Simulation summary

According to revPBE+D3, Nb4AlC3 (P63/mmc) has a K0 of 237 GPa.
According to PBEsol, K₂EuGeSe₅ (P2₁/c) has a spin magnetic moment μS on the europium atom of 6.71 μB.
At the LDA level, SmAlO₃ perovskite shows a formation energy per atom of -3.69 eV/atom. When it is measured, the formation enthalpy is -1790 kJ/mol (perovskite, 298 K).
At the LDA level, scheelite LiGdF₄ (remark: in its own antiferromagnetic order) shows a magnetic moment per atom of 0.00 μ_B/atom.
According to r2SCAN+D3, ReB₄ (P6₃/mmc) has an aggregate shear modulus of 247 GPa, an E_iso of 593 GPa, an isotropic Poisson ratio ν of 0.199, an elastic modulus C11 of 613 GPa, an elastic modulus C12 of 126 GPa and an elastic modulus C13 of 120 GPa.
According to optB88-vdW, rock salt NbC has an ωTO(Γ) of 513 1/cm. As measured, it has a zone-centre TO phonon of 17 THz (zone-centre optical mode, TO and LO not distinguished).
At the revPBE+D3 level, rock-salt BaSe (Fm-3m) (remark: without LO-TO splitting) shows a top zone-centre optical mode of 109 1/cm. Measurements on it find a highest zone-centre phonon of 100 cm⁻¹ (infrared reflection TO mode).
At the vdW-DF-cx level, LaNiO2 (P4/mmm) (remark: in its own antiferromagnetic order) shows a magnetic moment per atom of 0.00 μ_B/atom.
At the r2SCAN+D4 level, Rb₄Ge(P₂S₆)₂ (C2/c) shows an atomic volume of 27.4 Å^3/atom. Experimentally, it has a volume of 27.35 Å³/atom (293 K, diffraction).
At the HSE06 level, cubic RbBH₄ (F4̄3m) shows a lattice parameter a of 6.988 angstrom.
At the CAM-B3LYP level, tetragonal scheelite BiVO₄ (I4₁/a) (r2SCAN-optimized structure) shows a computed electronic band gap of 6.17 eV.
At the r²SCAN level, BaLa₂In₂S₇ (Pbam) shows an energy of cohesion of 4.77 eV/atom.
At the CAM-B3LYP level, ZrNiSn half-Heusler (r2SCAN-optimized structure) shows a computed min. direct gap of 3.50 eV. In the lab, ZrNiSn (F-43m) shows a smallest direct gap of 1.0 eV (half-Heusler, single crystal, optical reflectivity with Kramers-Kronig analysis).
At the SCAN level, KAsSe2 (Cc) shows a computed electronic band gap of 1.80 eV.
At the r²SCAN level, FeB-type MnB shows a magnetic moment per atom of 1.04 μ_B/atom. When MnB (Pnma) is measured, the saturation moment per atom is 0.9153 μB (polycrystal, 96.2% dense, 5 K, SQUID magnetometry).
According to HSE06, rock salt SnTe (Fm3̄m) has an electronic part of the relative permittivity (εel) of 43.8. Experiment gives it an electronic permittivity of 45.